- Si3 Sn1(100) in Pmn21, no. 31, 6.0 Å film, hydrogen-capped: BLYP VBM depth below vacuum 4.62 eV
- Al2PSb in R3m: DFT-PBEsol lattice parameter along the a axis 4.105 angstrom, c-axis lattice parameter 20.24 angstrom, mass density 3.485 g/cm3, average nearest-neighbor distance 2.450 angstrom, smallest interatomic separation 2.372 angstrom
- In2Ge2O7 in Fd-3m, neutral Ge vacancy, 44-atom cell, from the pure elements: r²SCAN+D3(BJ) defect formation enthalpy ΔHf 12.32 eV
- Be2 Cd1 Se1 Te3 Zn1(010) in Cm, no. 8, 6.2 Å film: DFT (LDA) VBM depth below vacuum 5.73 eV
- Ga8AlInAs10 in P-4: DFT-PBEsol formation energy -0.31 eV per atom
- WS2 in P63/mmc, sheet, 5 layers: PBE+D3(BJ) energy of cleavage 0.59 J m⁻²
- Cd2 S1 Te1 in P-4m2, no. 115: PBE0@PBE theoretical VBM–CBM gap 1.90 eV
- As1 Bi1 Br1 Na1 in R3m, no. 160: PBE+D3(BJ) directional harmonic mean hole mass ⟨1/mh*⟩⁻¹ 0.434 m0
- Al12 Mn1 in Im-3, no. 204, nickel-on-aluminum substitution (Ni_Al), 1 in 24: DFT (LDA) (remark: doubtful: it includes the strain energy of another functional's geometry) ΔE_sub -0.23 eV
- SnSiO4 in I41/amd, neutral Sn vacancy, 36-atom cell, from the pure elements: DFT-PBEsol (remark: doubtful: it includes the strain energy of another functional's geometry) defect formation enthalpy ΔHf 11.66 eV
- GeSi2N4 in P21/m, (010) surface, 4.4 Å film: DFT-PBEsol electron affinity (EA) 5.31 eV
- In4 S1 Se3 in P3m1, no. 156, bismuth-on-selenium substitution (Bi_Se) (site 1 of 3), 1 in 12: PBE+D3(BJ) ΔE_sub 2.02 eV
- CoAgAl2 in P4/mmm, (110) surface, 8.1 Å film: PET-OMat-S (machine-learned potential) specific surface energy 1.33 J m⁻²
- S5 Se3 Sn4 in R3m, no. 160: hybrid DFT (HSE06) theoretical VBM–CBM gap 1.34 eV; vs experimental value: SnS1.25Se0.75 (alloy, P-3m1): optical gap 1.71 eV (300 K, piezoreflectance)
- Al1 Ga1 O3(0001) in R-3, no. 148, 17.7 Å film: HSE06@PBE electron affinity (EA) 2.33 eV
- C3 Si2 Ti1 in P63mc, no. 186, nitrogen-on-carbon substitution (N_C) (next to 1 Si and 3 Ti), 16.7% N: DFT (LDA) (remark: doubtful) total spin moment per cell 0.428 Bohr magnetons, largest local magnetic moment (spin contribution) 0.214 Bohr magnetons
- Ir1 Pd3 in Pm-3m, no. 221: DFT-PBE mass density 14.16 g/cm3, average nearest-neighbor distance 2.768 angstrom, lattice parameter along the a axis 3.914 angstrom, mean Pd–neighbor distance (12 nearest neighbors) 2.768 angstrom, mean Ir–neighbor distance (12 nearest neighbors) 2.768 angstrom
- CsCl-type CsI: DFT-PBEsol lattice parameter along the a axis 4.513 angstrom, mass density 4.693 g/cm3, average nearest-neighbor distance 3.909 angstrom, smallest interatomic separation 3.909 angstrom; vs experimental value: a = 4.57 Å (CsCl type, 298 K), density 4.53 g/cm³ (undoped)
- L10 MnGa(110) in P4/mmm, no. 123, 7.6 Å film: DFT (LDA) magnetic moment per atom 1.45 μB/atom
- Pb2 S1 Se1(110) in P4/mmm, no. 123, 6.0 Å film: DFT (r2SCAN) VBM depth below vacuum 4.49 eV
- Sr5SbP2O12 in P2/m: SevenNet-0 (machine-learned potential) formation energy -2.36 eV per atom
- TiSiC2 in P63mc, (10-10) surface, 5.6 Å film: DFT-PBE electron affinity (EA) 4.16 eV
- P2 Ta1 V1(010) in Imm2, no. 44, 4.9 Å film: DFT-PBE workfunction 4.71 eV
- S8 Sn2 Ta1 V1, 2D sheet: DFT-PBE DOS near EF (about ±0.4 eV) 0.327 states/eV per atom, electron spin polarization in an energy window around EF 54.13 %, largest local magnetic moment (spin contribution) 1.236 Bohr magnetons